Computed values

r²SCAN predicts that Sr2ZnGa3Al4 (P-4m2) has a crystallographic density D_x of 4.417 g/cc, an average nearest-neighbor distance of 2.750 Å, a lattice constant a of 4.362 Å, a c of 11.02 Å and an average distance from the Sr site to its 16 nearest neighbors of 3.428 Å. HSE06 gives CoNiZnSi (F-43m) (remark: doubtful; without LO-TO splitting) a top zone-centre optical mode of 280 cm-1. HSE06 predicts that V4C2PS (P-6m2) has a calculated energy band gap of 0.00 eV. r²SCAN gives RbMgSbCl6 (P312) an average volume per atom of 31.8 Å³/atom. r²SCAN gives ordered Zr0.5Ti0.5Si (Pmc21) a room-temperature resistivity of 22.8 micro-ohm cm. r2SCAN+D3(BJ)-ATM predicts that CsTlO2 (R-3m) (-1.5% biaxial strain in the (0001) plane) (remark: without LO-TO splitting) has a top zone-centre optical mode of 428 cm-1. PET-MAD-S 1.6 (machine-learned potential) gives Fr2KBiH2F4 (I4/mmm) an average volume per atom of 22.8 Å³/atom. HSE06 predicts that CsAu2F3 (Immm) (remark: doubtful: it relaxed to a cell whose proportions differ from the given one's by over 8%) has a calculated minimum direct energy gap of 2.508 eV. r²SCAN predicts that BaAg2SiSTe3 (Cm) has a calculated energy band gap of 1.02 eV. HSE06 predicts that Au2AgCuIn2 (P-4m2) has a calculated energy band gap of 0.00 eV. r²SCAN gives Cu2GeS3 (Cmc21) a formation energy of -0.42 eV atom⁻¹. In the lab, Cu2GeS3 (Cc) shows a formation enthalpy of -213.7 kJ/mol (298 K, EMF). TPSS gives Hf2GaSb3 (P-4m2) (at p = 1.5 GPa) a N(E) within ~0.2 eV of E_F of 0.368 states/eV per atom. PET-MAD-S 1.6 (machine-learned potential) predicts that ordered Sn0.5Ge0.1Si0.4 (Imm2) has a VRH shear modulus G of 30.62 GPa, a Hill-averaged Young's modulus of 77.84 GPa, a polycrystalline Poisson's ratio ν (Hill average) of 0.271, a Vickers hardness (empirical model) of 4.624 GPa, a polycrystalline longitudinal sound velocity of 4.555 km s⁻¹ and a transverse acoustic velocity v_T in polycrystalline form of 2.554 km s⁻¹. PET-OMAD-S (machine-learned potential) gives Zn2Ge2Bi3As (C2) a lowest zone-center optical phonon frequency (negative if imaginary) of 30.55 cm-1. r²SCAN gives CoAlGe (P4/nmm) (+2% biaxial strain in the (110) plane) a lattice strain Δd/d_0 of the (110) planes of -1.246 %. r²SCAN predicts that Y3As2Bi (P-3m1) (-0.8% (0001) biaxial strain) has a N(E) within ~0.2 eV of E_F of 0.171 states/eV per atom, an E_strained − E_unstrained of 1.435 meV per atom and a mean in-plane stress σ_∥ (positive = tensile) of -1.032 GPa. PBEsol gives SbNO (I212121) (remark: without LO-TO splitting) a top zone-centre optical mode of 827 cm-1. PBEsol predicts that Sr2AgAuCo2Si4 (C222) has a bulk modulus B_0 of 99 GPa. SCAN gives wolframite-type MgMoO4 (P2/c) a calculated energy band gap of 2.88 eV. When MgMoO4 (C2/m) is measured, the band gap is 4.97 eV (single crystal, optical absorption edge). SCAN+rVV10 gives ordered Ga0.6Al0.4P0.4Sb0.6 (R3m) (remark: doubtful) an average electron effective mass of 0.38 m_e. PBEsol predicts that CaMg2Se3 (Immm) has a formation energy of -1.50 eV atom⁻¹. PET-OMat-S (machine-learned potential) predicts that K2CdGeSe4 (I-42m) has an average volume per atom of 29.1 Å³/atom. PET-OMAD-S (machine-learned potential) predicts that Zr3Ti3Zn2Si (P-62m) has a formation energy of -0.36 eV atom⁻¹. PBEsol+DMFT gives Ru2PtGa4 (I4/mmm) a largest long-lived d-shell local moment in the paramagnetic state of 0.077 Bohr magnetons, a maximum short-time (τ = 0) d-shell moment of 1.432 Bohr magnetons and a mass enhancement factor of 1.093.